formula	symmetry	system	functional	remark	result	expt.
Ni₂SnSb	P6̄m2, hexagonal	biaxially strained by +2.25% in the (112̄0) plane, cell otherwise fixed	LDA	-	calculated band gap 0.0 eV	-
KRhCl₆	R3̄, rhombohedral	-	BEEF-vdW	-	volume 27 Å³/atom	-
NiAlCl₆	C2/m, monoclinic	ε_biax = +1.5% in the (100) plane	r2SCAN+rVV10	-	net magnetic moment 0.1 μB/atom	-
Mg₂AgAlTe₄	I4̄2m, tetragonal	ε_biax = -1% in the (100) plane	HSE06	-	lattice constant c 12.35 Å; density 4.500 g/cm³; mean distance to the nearest neighbour 2.687 Å; shortest distance from Te to its first shell of neighbours 2.621 Å; longest distance from Te to its first shell of neighbours 2.826 Å; strain normal to the (100) plane 1.272 %	-
Ti₂CrN₃	I4/mmm, tetragonal	ε_biax = -0.75% in the (001) plane	LAK	-	volume 10 Å³/atom	-
B₈P₆SbAs	Amm2, orthorhombic	uniaxially strained by -3.6% along [001], zero transverse strain	DD-RSH-CAM	-	calculated smallest direct gap 1.420 eV	-
CaCu₂Se₂	P3̄m1, trigonal	-	revM06	-	calculated band gap 3.7 eV	-
COSe	R3m	on the lattice of COS	HSE06+D3	doubtful	mean electron effective mass 1.27 m_e	-
Cd3Hg2ZnTe6	P3m1	+0.8% biaxial strain in the (0001) plane	HSE06	-	strain normal to the (0001) plane -0.544 %	-
H₄MnO₂F₂	C2/m, monoclinic	at the lattice parameters of H₄CuO₂F₂	PBEsol+DMFT	-	largest lasting moment of a d shell in the paramagnet 4.879 μB; largest instantaneous moment of a d shell 4.891 μB	-
Sr3ZnSb2O9	P-3m1	-	PBEsol	-	formation energy -2.2 eV/atom	-
Sn₇C₃	Cm, monoclinic	-	PBEsol	doubtful	density of states within about 0.2 eV of the Fermi level 0.213 states/eV per atom	-
Nb₇Ni	R3̄m, rhombohedral	uniaxially strained by +1% along [112̄0], zero transverse strain	PBEsol	-	density of states within about 0.4 eV of the Fermi level 0.981 states/eV per atom; energy relative to the unstrained cell 1.358 meV/atom; uniaxial stress, positive in tension 2.432 GPa	-
ScCrO₄	Cmcm, orthorhombic	-	MACE-MPA-0 (machine-learned potential)	-	lowest optical phonon at the zone centre (negative if imaginary) 111.0 cm⁻¹	-
Sr4ZnCdPb4O2S12	P-4	-	r2SCAN	-	shear modulus (Hill average) 18.02 GPa; Young's modulus (Hill average) 47.11 GPa; elastic constant C11 65.38 GPa; elastic constant C12 33.33 GPa; elastic constant C13 22.85 GPa	-
Cd₄Cu₂S₅O	C2/m, monoclinic	P = 10 GPa	HSE06	-	calculated band gap 0.0 eV	-
C12H8AgN5O3	C2	at 3 GPa	LDA	-	mean electron effective mass 1.89 m_e	-
NbVO₅	P4/nmm, tetragonal	-	PBEsol	-	formation energy -2.6 eV/atom	-
Rh₂ZnPdBi₈	Pmmm, orthorhombic	-	HSE06	-	calculated band gap 0.0 eV	-
Zr₂CrMnFe₂	Cmcm, orthorhombic	-	PBEsol	without LO-TO splitting	highest zone-center phonon frequency 321 cm-1	-
Ta₂FeCu	P4/mmm, tetragonal	at the lattice parameters of Hf₂FeCu	PBEsol	-	density of states within about 0.2 eV of the Fermi level 0.809 states/eV per atom; spin polarisation near the Fermi level 37.73 %; shear modulus (Hill average) 31.65 GPa; Young's modulus (Hill average) 88.34 GPa; elastic constant C11 194.1 GPa; elastic constant C12 106.4 GPa	-
C₂₀H₁₈	C2, monoclinic	-	PBEsol+D3(BJ)	doubtful: it includes the strain energy of another functional's geometry	formation energy 0.0 eV/atom	-
V₂W₂C₃	C2/m, monoclinic	-	mBEEF	-	density of states within about 0.2 eV of the Fermi level 0.507 states/eV per atom	-
Sr₃Ga₂SnGe	Imm2, orthorhombic	-	r2SCAN	-	formation energy -0.7 eV/atom	-
CsK₂Cl₃	P3̄m1, trigonal	-	HSE06	-	volume 36 Å³/atom	-
Si₆C₅Sn	P3m1, trigonal	-	rev-vdW-DF2	-	volume 13 Å³/atom	-
CdHfO₃	R3̄, rhombohedral	-	MACE-MPA-0 (machine-learned potential)	-	volume 14 Å³/atom	-
Ti₄RhCo₃	P4/mmm, tetragonal	at the lattice parameters of Sc₄RhCo₃	PBEsol	-	density of states within about 0.2 eV of the Fermi level 1.200 states/eV per atom; spin polarisation near the Fermi level 26.19 %; largest spin moment on one atom 1.110 μB	-
PdCl2	Pa-3	-	r2SCAN	-	volume 19 Å³/atom	PdCl2 (Pnnm): volume 23.33 Å³/atom (diffraction)
ordered Sn₀.₇₅Si₀.₂₅	Imm2, orthorhombic	-	r2SCAN	-	longest distance from Sn to its first shell of neighbours 2.856 Å	-
IrCo2PdGa4	R-3m	-	LDA	-	net magnetic moment 0.2 μB/atom	-
Mo2GaC	R-3m	-	PBEsol+DMFT	-	largest lasting moment of a d shell in the paramagnet 0.147 μB; largest instantaneous moment of a d shell 1.754 μB; mass enhancement of the quasiparticles 1.119	-